Computed values

HSE12s predicts that the (100) surface of Pt4Pd3Sb (I4/mmm) (7.9 Å film) has a work function of 5.14 eV.

PBEsol predicts that a (110)-oriented surface of ZnCu<sub>2</sub>Zr (Fm-3m) (4.3 Å film) has a work function of 4.27 eV.

PBEsol predicts that a (11-20)-oriented surface of AlAgAu<sub>4</sub>Mg<sub>2</sub> (R-3m) (4.5 Å film) has a work function of 4.38 eV.

optB88-vdW predicts that a (100) surface slab of Ag<sub>3</sub>Au<sub>4</sub>Pd (about 10 Å thick ({110} on the underlying tetragonal axes), with Cd for the outermost Ag) has a work function of 4.85 eV.

r²SCAN predicts that the (11-20) surface of HfAgZn (P-6m2) (9.0 Å film) has a work function of 4.51 eV.

MS1 predicts that a (11-20) surface slab of Fe<sub>2</sub>LaSi (about 8 Å thick (on the ordered crystal's own axes)) has a work function of 3.48 eV.

PBEsol+SOC gives the (110) surface of HfMnIr2 (Fm-3m) (6.7 Å film) a work function of 4.64 eV.

HSE06 predicts that a (010)-oriented surface of GaY<sub>3</sub>Se<sub>2</sub> (Immm) (11.5 Å film) has a work function of 3.41 eV.

r²SCAN predicts that a (10-10) surface slab of Hf<sub>6</sub>Sb<sub>2</sub>As (about 13 Å thick (on the ordered crystal's own axes), with Zr for the outermost Hf) has a work function of 3.92 eV.

HSE06 gives the (10-10) surface of YbZnPb (P63mc) (16.3 Å film) a work function of 4.21 eV.

PBEsol predicts that a (11-20)-oriented surface of SnAu<sub>2</sub>Ba<sub>2</sub>As (P-6m2) (6.9 Å film) has a work function of 3.41 eV.

PBEsol gives a (100)-oriented surface of TiCeGe (P4/nmm) (10.0 Å film) a work function of 3.39 eV.

r²SCAN gives the (010) surface of La3Pd3Ge (Imm2) (6.5 Å film) a work function of 3.14 eV.

vdW-DF3-opt2 gives a (010)-oriented surface of Ca<sub>2</sub>Sr<sub>3</sub>Ba<sub>4</sub> (C2/m) (10.0 Å film) a work function of 2.69 eV.

PBEsol gives a (110)-oriented surface of AgCoHf<sub>4</sub> (P4/mmm) (8.9 Å film) a work function of 3.90 eV.

HSE06 gives a (11-20) surface slab of platinum monoboride (PtB) (about 9 Å thick, with Pd for the outermost Pt) a work function of 4.67 eV.

r²SCAN gives a (110)-oriented surface of AlCoMn<sub>2</sub> (P4mm) (4.0 Å film) a work function of 4.40 eV.

HSE03 gives a (100) film of ScAgGa (about 9 Å thick ({11-20} on the underlying hexagonal axes), with Au for the outermost Ag) a work function of 4.49 eV.

vdW-DF-cx predicts that a (101)-oriented surface of Ga<sub>2</sub>Co<sub>3</sub>Fe (P4/mmm) (10.8 Å film) has a work function of 4.04 eV.

LDA+U predicts that a (010)-oriented surface of güggenite (Cu<sub>2</sub>MgO<sub>3</sub>) (9.3 Å film) has a work function of 5.95 eV.

PBEsol predicts that a (110)-oriented surface of Ru<sub>2</sub>GeSn (P4/mmm) (8.7 Å film) has a work function of 4.73 eV.

LDA gives the (10-10) surface of FeAl6Si2 (P-62m) (5.8 Å film) a work function of 4.35 eV.

r2SCAN-L predicts that a (100)-oriented surface of Cu<sub>2</sub>AuSiS<sub>4</sub> (I-42m) (13.4 Å film) has a work function of 6.05 eV.

rVV10 gives a (110)-oriented surface of RhMg<sub>2</sub> (I4/mmm) (4.5 Å film) a work function of 4.07 eV.

HISS gives a (001)-oriented surface of GaIr<sub>2</sub>Ti<sub>8</sub> (C2/m) (11.9 Å film) a work function of 3.42 eV.

HSE06 gives a (010)-oriented surface of AgSrBa<sub>2</sub> (Pnma) (5.5 Å film) a work function of 2.25 eV.

PBEsol predicts that a (101)-oriented surface of PdPt<sub>4</sub>Fe<sub>5</sub> (P4/mmm) (10.6 Å film) has a work function of 4.77 eV.

PBEsol gives a (10-10)-oriented surface of InCu<sub>4</sub>Mn (P6<sub>3</sub>mc) (4.2 Å film) a work function of 4.32 eV.

r2SCAN+SOC gives a (110)-oriented surface of TaHfC<sub>2</sub> (P4/nmm) (6.8 Å film) (remark: doubtful) a work function of 3.43 eV.

HSE06 predicts that the (11-20) surface of BaCu (R-3m) (6.6 Å film) has a work function of 2.48 eV. Measurements on BaCu (P63/mmc) find a work function of 2.5 eV.

r²SCAN gives a (100)-oriented surface of Sn<sub>2</sub>Fe<sub>4</sub>U (P4<sub>2</sub>/mnm) (7.1 Å film) (remark: doubtful) a work function of 4.25 eV.

PBEsol predicts that a Si dopant on a Ga site (Si<sub>Ga</sub>) in a sheet of GaInSSe (1 in 9) (remark: doubtful) has a work function of 4.28 eV.